First-principles data

| compound | space group | case | theory | computed band gap [eV] | experiment |
|---|---|---|---|---|---|
| sphalerite (ZnS) | - | uniaxial [001] strain of -2% | vdW-DF3-opt1 | 1.96 | unstrained ZnS (F-43m): band gap 3.7 eV (295 K, optical transmission) |
| Ir1 Nb1 Pb1 | F-43m | - | TASK | 1.12 | - |
| chalcopyrite CuInSe2 | I-42d | - | HSE06 | 0.76 | band gap 1.04 eV (chalcopyrite, 300 K) |
| B2 RhZn | - | using the RhAl cell parameters | SCAN | 0.00 | - |
| Al2 N1 O1 Sc6 | Fm-3m | - | HSE06 | 0.00 | - |
| Cs1 Ir1 Te2 | P-3m1 | - | RS-DDH | 1.47 | - |
| Hg2CuTi-type Ti2CoSi | - | - | r2SCAN | 0.32 | - |
| As3 Ga3 In2 P2 | Imm2 | (001) biaxial strain, ε_∥ = +2%, ε_⊥ = 0 | optB88-vdW | 0.00 | - |
| Lu1 O4 Ta1 | C2/m | - | PBEsol | 3.79 | - |
| Al1 Li1 Se2 | I-42d | using the LiAlS2 cell parameters | optB88-vdW | 2.68 | unstrained Al1 Li1 Se2 (Pna21): band gap 3.6 eV (powder, optical band gap) |
| C1 N3 Zr4 | Amm2 | - | HSE06 | 0.00 | - |
| Cl6 Li1 Na2 Rh1 | R3 | - | HSE06 | 3.72 | - |